DFT results

Crystal	Space group	System	Method	Result	experiment
Bi2O2Se (bismuth oxyselenide)	I4/mmm, No. 139	-	r²SCAN	formation energy -1.05 eV per atom	formation enthalpy = -438 kJ/mol, or -0.907 eV per atom (give or take 0.035, at 298 K, from decomposition pressures)
β-yttrium disilicate	-	-	HSE	calculated least direct gap 6.59 eV; calculated band gap with spin-orbit coupling 6.59 eV	-
Pd2GaTe (palladium gallium telluride)	Pmmn, No. 59	(001)-oriented surface	r²SCAN	work function 4.98 eV	-
NdTh	R-3m	-	r²SCAN	plasma energy in r2SCAN 5.28 eV; resistivity at 300 K of a square wire 8 nm wide in r2SCAN 55.9 μΩ cm; phonon-limited resistivity at 77 K by Ziman's formula in r2SCAN 12.14 μΩ cm; Drude lifetime of the electrons at 300 K in r2SCAN 3.3 fs; rise of the phonon-limited resistivity with temperature at 300 K in r2SCAN 0.339 % per K; ratio of the highest to the lowest resistivity by direction 1.47	-
(100)-oriented cristobalite-like boron phosphate surface	-	-	r²SCAN	ionization potential 9.24 eV	-
Sc7Pd2Te2	Imm2	-	r²SCAN	width of the hyperbolic range of photon energy 0.00 eV; chroma C* 9; lightness L* 69; redness a* 7; yellowness b* 6; least plasma energy over polarisations 0.84 eV	-
antiperovskite Er3TlC	Pm-3m	(210) surface	GGA-PBEsol	work function 3.13 eV	-
CdAsP	I212121	-	r²SCAN	volume 23.9 Å³ per atom	-
Al4SiC4	P63mc, No. 186	-	HSE	calculated band gap 1.93 eV	band gap = 2.4 eV (hexagonal, single crystal, UV-Vis-NIR transmittance)
Sc4CoNi2 intermetallic	I4/mmm, No. 139	-	r2SCAN, from the optical spectrum	plasma energy of the free electrons 3.98 eV	-
Ti2Zn3Al3	Pmmm	-	anisotropic Eliashberg theory in r2SCAN	superconducting temperature by anisotropic Eliashberg theory in r2SCAN, with any correction for spin-orbit coupling 0.0 K	-
Cd2Ge2AsP3	C2	(10-1) surface	r²SCAN	surface energy 0.77 J/m²	-